{"formula": "Cd5S3Se2", "sg": "R3m", "case": "at 8 GPa", "xc": "mBJ", "hole mass (harmonic mean over directions) [m_e]": 0.482}
{"formula": "Sc₂AlGaO₆", "sg": "Cm", "xc": "DFT (LDA)", "energy of formation [eV per atom]": -3.3}
{"formula": "lonsdaleite (C)", "sg": "P6₃/mmc", "case": "under 6 GPa", "lab value": "C (P63/mmc) at ambient pressure: volume = 5.66 Å³/atom (diffraction)", "xc": "DFT-PBEsol", "volume [Å³ per atom]": 6}
{"formula": "CdZnSnO₄", "sg": "Pmma", "case": "under uniaxial strain of +3% in the [001] direction, other dimensions fixed", "xc": "DFT-PBEsol", "mean distance to the nearest neighbour [Å]": 2.054, "shortest distance from Sn to its first shell of neighbours [Å]": 2.004, "longest distance from Sn to its first shell of neighbours [Å]": 2.155}